Simulation summary

At the r²SCAN level, tritin tetranitride (Sn3N4) (space group P31c) shows a computed smallest direct gap of 0.723 eV. Measurements on Sn3N4 (γ, spinel, Fd-3m) find a band gap of 1.55 eV.
According to GW (G0W0@PBE), SnGe3SSe3 (space group Pm) (at p = 1 GPa) has a computed smallest direct gap of 1.138 eV.
At the PBE0@PBE level, Cs2AgSbF6 (space group Fm-3m) shows a computed smallest direct gap of 5.399 eV.
According to PBEsol, Zn6WTeN8 (space group Pm) (+1.2% uniaxial strain along [001]) has a computed smallest direct gap of 1.295 eV.
At the GW (G0W0@PBE) level, magnesium diiodide (MgI2) (space group R-3m) shows a computed smallest direct gap of 5.328 eV.
At the PBE+D3(BJ) level, Mg2AsCl (space group P3m1) (-1.2% (0001) biaxial strain) shows a computed smallest direct gap of 1.271 eV.
At the LDA level, ScInN2 (space group C2/m) (+2.4% uniaxial strain parallel to [001]) shows a computed smallest direct gap of 1.309 eV.
At the HSE06 level, La2YAlO6 (space group P4/mmm) shows a computed smallest direct gap of 3.228 eV.
At the GLLB-SC level, AlSc4N5 (space group I4/m) (+0.75% uniaxial strain parallel to [001]) shows a computed smallest direct gap of 2.462 eV.
At the optB88-vdW level, MgZnO2 (space group P-4m2) (+1.5% (001) biaxial strain) shows a computed smallest direct gap of 2.046 eV. Experimentally, MgZnO2 (alloy, P63mc) has a band gap of 4.5 eV (film).
According to HSE06, Cs2CdPbBr6 (space group Fm-3m) (+1% (001) biaxial strain) has a computed smallest direct gap of 3.481 eV.
At the HSE06@PBE level, β-HGaO2 ((001)-plane biaxial strain: +2%, cell clamped out of plane) shows a computed smallest direct gap of 4.633 eV. Measurements on HGaO2 (Pnma) find a band gap of 4.9 eV (nanostructure, UV-vis absorption).